- BiSc₂LiO₆ in #146, R3 order with 75% unlike pairs: r2SCAN+D3(BJ) configurational energy relative to the ordered R3 structure containing 100% unlike pairs -19.55 meV/atom
- ordered Hg₀.₄Cd₀.₆S₀.₈Te₀.₂ in #160: PET-OMat-S (machine-learned potential) Voigt–Reuss–Hill shear modulus 15.18 GPa, Young's modulus (Voigt–Reuss–Hill average) 41.04 GPa, elastic stiffness c11 69.18 GPa, elastic stiffness c12 33.96 GPa, elastic stiffness c13 32.73 GPa, elastic stiffness c33 80.02 GPa
- Ta2VSnSe8 in P3m1, -3% uniaxial strain along [11-20]: LDA electronic DOS in a window of about ±0.4 eV centered on the Fermi energy 0.532 states/eV per atom, spin polarisation of the electronic states near the Fermi level 19.33 %, largest local spin magnetic moment μ_spin 1.013 Bohr magnetons
- NiMnCl₆ in #162: rev-vdW-DF2 mean atomic volume 22.2 A^3/atom
- V3Co in Pm-3n, -3% uniaxial strain along [001]: r2SCAN mean atomic volume 12.1 A^3/atom
- WMn₃O₆ in #148, -1% uniaxial strain along [11-20]: HSE06 (remark: not the ground state) largest local spin magnetic moment μ_spin 4.562 Bohr magnetons [measured: unstrained WMn3O6 (Ni3TeO6-type, R3): ordered moment 4.4 μB (for Mn, 5 K, neutron powder diffraction)]
- Mn₂PdB in #63: PET-OMat-S (machine-learned potential) (remark: not the ground state) bulk modulus B 168 GPa
- Sn₂InPd₄Sb in #139: vdW-DF2 (remark: doubtful) electronic DOS in a window of about ±0.2 eV centered on the Fermi energy 0.620 states/eV per atom
- Y3ScO6 in R3, +1.6% uniaxial strain along [0001], other dimensions held: AK13 (remark: doubtful) m_e* 2.18 m₀
- SnCu₂O₄ in #12: MACE-MPA-0 (machine-learned potential) Voigt–Reuss–Hill shear modulus 32.95 GPa, Young's modulus (Voigt–Reuss–Hill average) 87.59 GPa, Hill-averaged Poisson ratio 0.329, longitudinal sound velocity v_l (polycrystalline) 4.654 km s⁻¹, S-wave velocity of the polycrystalline material 2.348 km s⁻¹, θ_D from the mean sound velocity 339.6 K
- Sc2FeCo3 in R-3m: r2SCAN cell length a 4.969 Å, length of lattice vector c 11.70 Å, ρ 6.422 g/cm³, average nearest-neighbor distance 2.552 Å
- rutile hafnium dioxide: PBE0 calculated direct gap E_g,dir 6.387 eV [measured: HfO2 (phase not stated): smallest direct gap 5.9 eV]
- Ba3As2Bi in P-62m: SCAN calculated band gap 0.27 eV
- Ta2WFe in P4/mmm, spins ferromagnetic: HISS electronic DOS in a window of about ±0.4 eV centered on the Fermi energy 0.486 states/eV per atom, spin polarisation of the electronic states near the Fermi level 23.44 %, largest local spin magnetic moment μ_spin 2.350 Bohr magnetons
- Sn₂Si₂CGe₃ in #35, +1.5% shear strain between [001] and [010]: vdW-DF-C09 electronic DOS in a window of about ±0.2 eV centered on the Fermi energy 0.142 states/eV per atom
- VW₂O₆ in #136: PBEsol (remark: doubtful; without LO-TO splitting) highest phonon wavenumber at q = 0 (without LO–TO splitting) 762 cm⁻¹